Calculated properties

Q: What does LAK give for Al2Be3O18Si6 beryl?
A: The calculated smallest direct gap is 6.03 eV.
When Al2Be3O18Si6 (P6/mcc) is measured, the band gap is 8.9 eV (single crystal, 300 K, estimate from VUV reflection and luminescence excitation spectra).

Task: estimate the revPBE+D3 result for GdPt2 in Fd-3m.
Answer: spin moment per Gd atom 6.94 Bohr magnetons

Task: estimate the BEEF-vdW result for In2Li2Se6Si in #9.
Answer: average volume per atom 27 Å³/atom
Experiment gives In2Li2Se6Si (Cc) a volume of 25.07 Å³/atom (296 K, diffraction).

Task: estimate the RPBE result for CsCl-type AgLa in #221.
Answer: orientation-averaged shear modulus G 15.1 GPa, polycrystalline elastic modulus E 40.8 GPa, isotropic Poisson's ratio 0.349, elastic stiffness constant C11 57.8 GPa, elastic stiffness constant C12 38.6 GPa and elastic stiffness constant C13 38.6 GPa
Experimentally, AgLa (Pm-3m) has a C11 of 60.3 GPa (270 K, elastic constant measurement) and a C12 of 43.2 GPa (270 K, elastic constant measurement).